titanium dioxide in P3121
functional: PBEsol
static permittivity: 8.1
experiment: TiO2 (rutile, P42/mnm): static permittivity 100 (static)

LuNbO4 in P-4m2, at 12 GPa
functional: PBEsol
volume: 10.4 Å³ per atom

cubic perovskite potassium lead tribromide in Pm-3m
functional: revPBE+D3(BJ)
computed smallest direct gap: 1.507 eV

InPbSe2 in P4/mmm, on the lattice of InPbS2
functional: AM05
density of states within about 0.2 eV of the Fermi level: 0.302 states/eV per atom
mean Fermi velocity: 6.217 10⁵ m/s

Pb2ZrNbO6 in R3m
functional: AM05
remark: doubtful: it includes the strain energy of another functional's geometry
energy relative to the P4/mmm structure: -13.26 meV/atom

Sn2SiGeTe8 in Pmmm
functional: LDA
density of states within about 0.4 eV of the Fermi level: 0.820 states/eV per atom

Zn3Mg2S4Se in R3m
functional: PBEsol
computed smallest direct gap: 1.731 eV

PbSnO3 in Amm2
functional: GLLB-SC
hole mass (harmonic mean over directions): 1.068 m_e

PZT 50/50 in P4mm, P4mm site ordering, fraction of unlike pairs = 33%
functional: PBEsol+U
remark: doubtful: it includes the strain energy of another functional's geometry
energy relative to the I4mm order: -4.038 meV/atom

ZrHf2S5Se in P3m1, (0001) biaxial strain, ε = -1.5%
functional: MACE-MPA-0+D3(BJ) (machine-learned potential)
energy relative to the unstrained cell: 5.466 meV/atom
mean in-plane stress, positive in tension: -2.704 GPa

Ta2BiScO4S4, two-dimensional crystal
functional: WC
remark: doubtful
ionization potential: 5.44 eV

InSc3B2N6 in C2
functional: LDA
mean electron mass: 0.43 electron masses

TiSi in Cmmm
functional: LDA
density of states within about 0.2 eV of the Fermi level: 0.552 states/eV per atom

Au5Pd3Sn8 in P-3m1
functional: r2SCAN
volume: 21.7 Å³ per atom

Y2Tl2S3O in Pm, (001) biaxial strain, ε = +1%
functional: PBE
volume: 25.5 Å³ per atom

cubic lead hafnate in Pm-3m
functional: SCAN
volume: 13.8 Å³ per atom
experiment: PbHfO3 (Pbam): volume 13.97 Å³/atom (diffraction)

TiTa7Al2C6 in P3m1
functional: r2SCAN
volume: 12.7 Å³ per atom

B20 cobalt monogermanide in P213
functional: SevenNet-l3i5 (machine-learned potential)
energy of formation: -0.24 eV per atom

B2 RuTa
functional: r2SCAN
volume: 15.8 Å³ per atom
experiment: volume 16.19 Å³/atom (diffraction)

ordered Ga0.75Al0.25As in Pc
functional: PBEsol
energy of formation: -0.34 eV per atom

Ni3Co3Fe2 in Pmmm, uniaxial ε_[100] = +2.4%, ε⊥ = 0
functional: PBE
net moment: 1.51 μB per atom

NiPtIr2Si4 in Pm
functional: SevenNet-0 (machine-learned potential)
lowest optical phonon at the zone centre (negative if imaginary): 56.89 cm⁻¹

Ti2NbCN2 in P3m1
functional: PET-OMAD-S (machine-learned potential)
elastic constant C44: 192.2 GPa
Poisson's ratio (Hill average): 0.246
longitudinal speed of sound in a polycrystal: 8.656 km/s
transverse speed of sound in a polycrystal: 5.025 km/s
elastic Debye temperature: 773.0 K

perovskite-type RbNbO3 in Amm2, -2.4% uniaxial strain along [001]
functional: rev-vdW-DF2
computed band gap: 2.06 eV